Computed values

Cd6S5Se (P3m1), -0.8% biaxial strain in the (10-10) plane by GLLB-SC → calculated bandgap energy 1.90 eV
C2NbZr (P4/mmm) by PET-MAD-S 1.6 (machine-learned potential) → volume per atom 12.1 Å^3/atom
CaZrPd4P4 (C2/m) by DFT-PBE → DOS within ~0.2 eV of E_F 0.345 states/eV per atom
HfNbO4 (R-3m) by DFT-PBE → volume per atom 10.8 Å^3/atom
hexagonal tungsten monocarbide (P-6m2), in the unit cell of WN by DFT-PBE → lowest zone-center optical phonon frequency (negative if imaginary) 547.5 1/cm
ZrSiO4 (zirconium(IV) silicate) (P321) by DFT (LDA) → calculated bandgap energy 4.50 eV [expt.: ZrSiO4 (I41/amd): band gap = 7.1 eV (estimate from synchrotron-excited luminescence spectra)]
Hg3S3Se2Zn2 (R3m) by DFT-PBEsol → volume per atom 24.2 Å^3/atom
AlNi2Sb (P4mm), (100) in-plane biaxial strain of +1.5% by DFT-PBE → volume per atom 15.1 Å^3/atom
rock-salt titanium(IV) carbide by DFT-PBEsol → DOS within ~0.2 eV of E_F 0.149 states/eV per atom, ⟨v_F⟩ 5.602 10⁵ m/s
Ge6Ni2Ru (P-3m1), in the unit cell of RuNi2Si6 by DFT-PBEsol → DOS within ~0.2 eV of E_F 0.326 states/eV per atom
δ′-dititanium nitride, (001) in-plane biaxial strain of +0.8% by GFN1-xTB (tight binding) → energy relative to the unstrained structure 1.087 meV/atom, mean biaxial stress (tension positive) 1.601 GPa
Ni2Ge (dinickel germanide) (P63/mmc), at 9 GPa by DFT-PBEsol → a 3.927 angstrom, lattice parameter c 4.930 angstrom, mass density 9.586 g/cm3, ⟨d_NN⟩ 2.333 angstrom, minimum distance from Ge to its nearest neighbors 2.267 angstrom, first-shell Ge bond distance (max.) 2.581 angstrom [expt.: Ni2Ge (NiAs type, P63/mmc) at ambient pressure: a = 3.96 Å]
GeO8PbSi2 (P3m1) by SCAN → m_h* (harmonic average over directions) 2.312 m_0
SiTiV (R3m) by DFT (r2SCAN) → volume per atom 15.6 Å^3/atom
Al2AsP (Ima2) by GFN1-xTB (tight binding) (remark: doubtful: it includes the strain energy of another functional's geometry) → energy relative to the P-4m2 ordering 1.322 meV/atom
BN (boron nitride) (Fmm2) by optB88-vdW → volume per atom 8.9 Å^3/atom [expt.: BN (F-43m): volume = 5.91 Å³/atom (diffraction)]